Computed values

| formula | symmetry | theory | remark | net spin moment [μB/atom] | lab value |
|---|---|---|---|---|---|
| SnSe | Pmmn, no. 59 | DFT-r2SCAN | - | 0.00 | - |
| K3ZrBBr10 | R3m, no. 160 | DFT-r2SCAN | - | 0.00 | - |
| Mn2CoNiGe2 | Pmc21 | DFT-r2SCAN | - | 1.42 | - |
| SrBiFe2O6 | R-3 | DFT-r2SCAN | - | 0.40 | - |
| ThPa4P5 | I4/m, no. 87 | DFT-r2SCAN | - | 0.00 | - |
| BaNbF7 | R3, no. 146 | DFT-r2SCAN | - | 0.00 | - |
| Ca2Co3Fe2O10 | P1, no. 1 | DFT-r2SCAN | - | 0.00 | - |
| CsSr3GeCl3 | Pm-3m, no. 221 | HSEsol | - | 0.00 | - |
| Cs2CuO2 | Ibam | r2SCAN+rVV10 | the magnetic order is undecided | 0.20 | - |
| Ba3Er2O6 | R-3c, no. 167 | DFT-HSE06 | 4f moments left out | 0.00 | - |
| BiUTe | I4/mmm, no. 139 | r2SCAN+rVV10 | - | 0.00 | BiUTe (P4/nmm): saturation moment per atom 0.7333 μB (single crystal, along c, 2 K, VSM magnetisation against field) |
| CaYbTe2 | Pnma, no. 62 | DFT-PBE | - | 0.00 | - |
| PaVF6 | Fm-3m, no. 225 | r2SCAN+U | - | 0.50 | - |
| Cs2AuF5 | P4/mmm | r2SCAN+rVV10 | - | 0.00 | - |
| Sr2CrRuO6 | R-3 | DFT-r2SCAN | - | 0.60 | - |
| Rb3AgO | Pm-3m, no. 221 | DFT-HSE06 | - | 0.00 | - |